Simulation summary

| formula | space group | system | theory | remark | result | experiment |
|---|---|---|---|---|---|---|
| Mg2CdO3 | P42/mmc | - | DFT-HSE06 | - | calculated min. direct gap 2.902 eV | - |
| HfGe2 | Cmcm | -3% biaxial strain in the (010) plane | DFT-r2SCAN | - | lowest q = 0 optical phonon frequency ν_opt (minus sign if imaginary) 80.32 cm^-1 | - |
| CsRbLi2I4 | Imm2 | -2% biaxial strain parallel to (100) | DFT-r2SCAN | - | atomic volume 41 Å³ per atom | - |
| CsRb3AuBr3 | Amm2 | - | optB86b-vdW | doubtful: it includes the strain energy of another functional's geometry | ΔH_mix relative to Cs4AuBr3 (Cmmm) and Rb4AuBr3 (Cmmm) 3.112 meV/atom | - |
| AlZn3GaSe6 | R3m | - | HSE06+D3(BJ) | - | calculated bandgap energy 0.5 eV | - |
| wurtzite indium monophosphide | P63mc | -0.8% biaxial strain parallel to (11-20) | DFT-r2SCAN | - | atomic volume 25 Å³ per atom | unstrained InP (F-43m): volume 25.03 Å³/atom (diffraction) |
| IrCuGaAl | Cmme | - | PET-OMat-S (machine-learned potential) | - | E_form -0.5 eV per atom | - |
| Ti3S3Se2Te | R3 | +2.4% [0001] uniaxial strain | rVV10 | - | calculated bandgap energy 0.0 eV | - |
| Sn2CN4 | Aea2 | - | PET-OMAD-S (machine-learned potential) | - | atomic volume 19 Å³ per atom | - |
| CoNi5 | P4/mmm | +1.6% [110] uniaxial strain | r2SCAN+SOC | - | calculated bandgap energy 0.0 eV | - |
| CsRb3O4 | C2 | - | DFT-HSE06 | - | calculated bandgap energy 3.6 eV | - |
| Li2ZnScInSe4S | Cm | - | DFT-HSE06 | - | calculated bandgap energy 2.9 eV | - |
| Au2ZnGeSe4 | I-42m | - | DFT-PBEsol | - | average DOS within approximately ±0.2 eV of the Fermi level 0.112 states/eV per atom | - |
| Ta4Cr3 | P6/mmm | +3.6% [0001] uniaxial strain | DFT-HSE06 | - | calculated bandgap energy 0.0 eV | - |
| BaInGeH | P3m1 | - | HISS | without LO-TO splitting | highest Γ-point phonon frequency 1083 cm^-1 | - |
| N2S3O | Cc | - | rVV10 | without LO-TO splitting | highest Γ-point phonon frequency 1020 cm^-1 | - |